Computed values

The (10-10) facet of wurtzite magnesium telluride (thickness t = 12.0 Å) was studied in GGA-PBEsol, where its calculated band gap equals 2.32 eV. In the lab, bulk MgTe (β, wurtzite, P63mc) shows a band gap of 3.49 eV (direct). Within WC, orthorhombic ordered Hf0.2Zr0.8N [Immm, no. 71] is found to have a calculated band gap of 0.00 eV. tetragonal ordered Ga0.2Al0.8As0.8P0.2 [I-4, no. 82] was studied in HSE06@PBE, where its calculated band gap equals 2.10 eV. The (0001) facet of hexagonal Sr3GaN3 [P63/m, no. 176] (thickness t = 8.1 Å) was studied in GGA-PBEsol, where its calculated band gap equals 0.69 eV. Within HSE06@PBE, α-cristobalite silicon(IV) oxide is found to have a calculated band gap of 7.26 eV. When SiO2 (phase not stated) is measured, the band gap is 9.0 eV (indirect). Within SCAN, monoclinic Mn2BiSbSe4I2 [Cm, no. 8] (remark: doubtful: the k-points may have missed a band edge, or a crossing of bands) is found to have a calculated band gap of 0.94 eV. Cu3Sn [Pmmn] was studied in r²SCAN, where its calculated band gap equals 0.00 eV. As measured, Cu3Sn (Cmcm) has a band gap of 0 eV (metallic, no gap). trigonal ordered Sn0.5Si0.5C [P3m1, no. 156] was studied in GGA-PBE, where its calculated band gap equals 1.06 eV. Within GGA-PBEsol, TiTaO4 [Pmma] is found to have a calculated band gap of 0.00 eV. The (110) facet of tetragonal RuNiSi2 [P4/mmm, no. 123] (thickness t = 6.2 Å) was studied in GGA-PBE, where its calculated band gap equals 0.00 eV. The (001) facet of monoclinic ordered Ge0.5Sn0.5O2 [P21/c, no. 14] (thickness t = 5.1 Å) was studied in HSE06@PBE, where its calculated band gap equals 2.65 eV. Within rev-vdW-DF2, a 2D sheet of tetragonal ordered CrSe0.5Te0.5 [P4mm, no. 99] (layer count 2) is found to have a calculated band gap of 0.00 eV. Within HSE, monoclinic bismuth(I) bromide (BiBr) [C2/m, no. 12] is found to have a calculated band gap of 1.13 eV. Within r²SCAN, the (110) facet of B2 VFe (thickness t = 6.0 Å) (remark: doubtful) is found to have a calculated band gap of 0.00 eV. Within revTPSS, the (110) facet of cubic boron nitride (BN) [F-43m, no. 216] (thickness t = 6.4 Å) is found to have a calculated band gap of 2.28 eV. When bulk BN (zincblende, F-43m) is measured, the band gap is 6.4 eV (300 K). Within PBE0, the (11-20) surface of In5P3Sb2 [R3m] (6.5 Å film) is found to have a calculated band gap of 1.67 eV. The (100) surface of HfTi3 [Imm2] (9.0 Å film) was studied in GGA-PBEsol, where its calculated band gap equals 0.00 eV. Within HSE, trigonal Ge5Si [P3m1, no. 156] is found to have a calculated band gap of 0.81 eV. CuAu-I Al0.5Ga0.5As was studied in LDA (VWN), where its calculated band gap equals 0.88 eV. GeSiO4 [C2221] was studied in PBE0, where its calculated band gap equals 7.09 eV. orthorhombic GaAl5As6 [Pmm2, no. 25] was studied in HSE06@PBE, where its calculated band gap equals 2.13 eV. Within GGA-PBEsol, the (110) surface of NaTlGeF6 [F-43m] (11.7 Å film) is found to have a calculated band gap of 5.10 eV. monoclinic HfWN2O2 [Pc, no. 7] was studied in WC, where its calculated band gap equals 0.83 eV. Within GGA-PBE, the (11-20) facet of trigonal CdSiNSb [P3m1, no. 156] (thickness t = 3.9 Å) is found to have a calculated band gap of 1.62 eV. The (110) facet of tetragonal Ta2RuCo [P4/mmm, no. 123] (thickness t = 6.4 Å) was studied in GGA-PBEsol (remark: not the ground state), where its calculated band gap equals 0.00 eV. orthorhombic hafnium(IV) silicate (HfSiO4) [Cmmm, no. 65] was studied in PBE0@PBE, where its calculated band gap equals 4.44 eV. When HfSiO4 (amorphous) is measured, the band gap is 6.0 eV. A 2D sheet of gamma-gallium monoselenide (layer count 4) was studied in HSE06@PBE, where its calculated band gap equals 1.77 eV. As measured, GaSe (R3m) has a band gap of 3.0 eV (film, doped, 2 layers, 77 K, Scanning tunnelling spectroscopy). Within SCAN, the (010) facet of monoclinic Al3PAs2 [Cc, no. 9] (thickness t = 6.0 Å) is found to have a calculated band gap of 0.40 eV. Within PBE0@PBE, the (010) facet of monoclinic In3Al2GaP3As3 [Cm, no. 8] (thickness t = 6.1 Å) is found to have a calculated band gap of 1.70 eV. vacancy-ordered double perovskite cesium chlorostannate was studied in PBE0@PBE, where its calculated band gap equals 4.75 eV. Experiment gives it a band gap of 3.9 eV (vacancy-ordered double perovskite). The (100) facet of orthorhombic lithium gallium disulfide (LiGaS2) [Pmn21, no. 31] (thickness t = 13.3 Å) was studied in HSE06@PBE, where its calculated band gap equals 3.34 eV. In the lab, LiGaS2 (Pna21) shows an optical gap of 4.02 eV (at 80 K, from a Tauc plot of absorption, on a single crystal). Within HSE06@PBE, a 2D sheet of orthorhombic ordered W0.5Mo0.5Se2 [Pmma, no. 51] (layer count 2) is found to have a calculated band gap of 1.63 eV. Measurements on W0.5Mo0.5Se2 (monolayer, P63/mmc) find an optical gap of 1.63 eV (monolayer, 12 K, photoluminescence).